Compound  Symmetry  System  expt.  Functional  Result
monoclinic CdNi3O4  C2/m  [100], [001] shear strain component = +0.75%  -  PBE  calculated band gap 0.00 eV
zincblende GaAs  -  -  volume 22.59 Å³/atom (diffraction)  LDA  volume 22.2 Å³/atom
orthorhombic Cu2SiO3  Cmc21  -  -  PBEsol  calculated band gap 1.28 eV
tetragonal LaAgV2O6  P4/mmm  pressurized to 8 GPa  -  PET-OMat-S (machine-learned potential)  volume 11.3 Å³/atom
trigonal GaBiO4  P3121  -  -  MACE-MPA-0 (machine-learned potential)  elastic constant C44 1.94 GPa; Poisson's ratio (Hill average) 0.405; longitudinal speed of sound in a polycrystal 2.307 km/s; transverse speed of sound in a polycrystal 0.923 km/s; elastic Debye temperature 122.3 K
tetragonal CrZrN2  P4/mmm  -  -  PBEsol  lattice constant a 3.112 Å; lattice constant c 4.355 Å; density 6.743 g/cm³; mean distance to the nearest neighbour 2.177 Å
WMo3S8  Pmm2  +2.4% biaxial strain in the (001) plane  -  PBE+D3(BJ)  volume 18.0 Å³/atom
orthorhombic TaGeSi  Fdd2  -  -  r2SCAN  density 10.12 g/cm³; mean distance to the nearest neighbour 2.565 Å; lattice constant a 4.866 Å; lattice constant b 8.694 Å; lattice constant c 8.743 Å; mean distance from the Ta site to its 10 nearest neighbours 2.772 Å